According to LDA, trigonal Pb$_{2}$Si$_{6}$C$_{7}$Ge (space group P3m1) ((0001) in-plane biaxial strain of -3.6%) has an average DOS within approximately ±0.4 eV of the Fermi level of 0.141 states/eV per atom, a total energy per atom referenced to zero strain of 41.74 meV per atom and an average in-plane stress (σ$_{xx}$ + σ$_{yy}$)/2 (tensile > 0) of -13.75 GPa. According to PET-OMAD-S (machine-learned potential), orthorhombic Pd$_{2}$GeSi (space group Pmn2$_{1}$) (+1% uniaxial deformation along [010]) has a cell volume per atom of 15.2 A^3/atom. At the r2SCAN level, rhombohedral Zr$_{6}$CN$_{3}$ (space group R3) (+0.75% uniaxial deformation along [0001]) shows a lattice parameter a of 5.665 Å, a c of 15.95 Å, a mass per unit volume of 6.759 g/cm³, a mean nearest-neighbor separation of 2.279 Å, a minimum first-shell coordination distance d$_{min}$ of C of 2.292 Å and a longest C–X distance (X = first-shell neighbor) of 2.330 Å. In the lab, unstrained HgCl (I4/mmm) shows a volume of 27.35 Å³/atom (diffraction). At the SevenNet-0+D3(BJ) (machine-learned potential) level, calomel (HgCl) ((100) in-plane biaxial strain of +1%) shows a cell volume per atom of 27.9 A^3/atom. According to PBE, BaTiS3 (space group Pm-3m) has an E$_{f}$ of -1.63 eV atom⁻¹. At the r2SCAN level, HgZnS2 (space group P3m1) shows a calculated electronic band gap of 0.25 eV. According to rSCAN, Ru5NiGe3Si3 (space group Imm2) (+2.4% uniaxial strain along [010], other dimensions held) has an average DOS within approximately ±0.4 eV of the Fermi level of 0.408 states/eV per atom. When Te (P3121) at ambient pressure is measured, the volume is 33.99 Å³/atom (diffraction). According to PET-OMat-S (machine-learned potential), monoclinic Te (space group C2/m) (1 GPa) has a cell volume per atom of 32.7 A^3/atom. According to PBE, InGaTe3 (space group C2/m) (remark: doubtful) has an average DOS within approximately ±0.2 eV of the Fermi level of 0.193 states/eV per atom. At the LDA (VWN) level, orthorhombic Co-Ni-Cu compound CoNi$_{2}$Cu$_{3}$ (space group Pmmm) (-1% uniaxial deformation along [010]) shows a net magnetization of 0.44 μB per atom. As measured, unstrained SrTiO3 (I4/mcm) has a band gap of 3.2 eV (single crystal, 4.2 K, spectroscopic ellipsometry). According to LDA, tetragonal strontium titanium oxide (SrTiO$_{3}$) (space group I4/mcm) (using the SrHfO$_{3}$ cell parameters) has a calculated smallest valence-to-conduction band gap at the same k-point of 1.454 eV. At the GW (G0W0 from PBE) level, trigonal Ca-Mg-Bi compound CaMg$_{2}$Bi$_{2}$ (space group P-3m1) (+3% strain along [0001], no Poisson relaxation) shows a calculated smallest valence-to-conduction band gap at the same k-point of 1.008 eV. According to MEAM (force field), MnFeNi6 (space group Cmmm) (-1.5% biaxial strain in the (001) plane) has a cell volume per atom of 11.1 A^3/atom. At the LDA level, tetragonal hafnium titanium selenide (HfTi$_{3}$Se$_{8}$) (space group P-4m2) (1 GPa) shows a cell volume per atom of 20.4 A^3/atom. At the r²SCAN+SOC level, tetragonal HfO$_{2}$ shows an average electron effective mass of 0.95 m_e. At the EAM (force field) level, orthorhombic W-Ag compound W$_{4}$Ag$_{3}$ (space group Fmm2) (-4.5% uniaxial deformation along [001]) shows a total energy per atom referenced to zero strain of 26.75 meV per atom and an axial stress under uniaxial loading (tensile positive) of -11.27 GPa.